Computed values

formula & space group & case & theory & remark & result & measured \\
\hline
Ni2SSe & P-4m2 & - & PBEsol+DMFT & - & highest long-lived on-site d-electron moment in the paramagnetic (PM) phase 0.225 μ_B; maximum equal-time d-shell moment 1.014 μ_B; mass enhancement factor 1.689 & - \\
AlNbRu2Co2 & Imm2 & - & OFR2 & - & mean density of states in a window of roughly ±0.2 eV centred on EF 0.991 states/eV per atom & - \\
TiMo6 & Fmmm & - & HSE06 & - & enthalpy of formation -0.01 eV per atom & - \\
Mn3Pt5 & P2/m & +1% biaxial strain in the (001) plane & HSE06 & - & magnetization M 0.00 μB per atom & - \\
zirconium diselenide & Pca21 & - & r2SCAN0 & - & calculated minimum vertical band gap 2.411 eV & ZrSe2 (P-3m1): smallest direct gap 1.61 eV \\
Y2TaAs3O & Immm & - & PBEsol & - & Debye temperature (elastic) 295.5 K & - \\
Mo15Sn2Se19 & R-3c & -1% biaxial strain in the (0001) plane & r2SCAN & - & E_strain 0.858 meV per atom; mean biaxial stress (tension positive) -0.600 GPa & - \\
WPd12 & Im-3 & - & PBEsol & - & cell parameter a 7.328 Å; volumetric mass density 12.33 g/cm³; mean NN distance 2.627 Å & - \\
Ag2CdSiTe4 & I-42m & - & r2SCAN & - & calculated bandgap 0.63 eV & - \\
Cu5Fe & Cmmm & - & r2SCAN & doubtful: two programs disagree under PBEsol & mean density of states in a window of roughly ±0.2 eV centred on EF 0.483 states/eV per atom; highest spin moment of any atom 3.126 μ_B & - \\
lithium orthoniobate & P2/c & - & PBEsol & doubtful & directionally averaged hole effective mass (harmonic mean) 1.814 mₑ & - \\
NaCdBr3 & R-3 & - & HSE06 & doubtful: it includes the strain energy of another functional's geometry & enthalpy of formation -1.32 eV per atom & - \\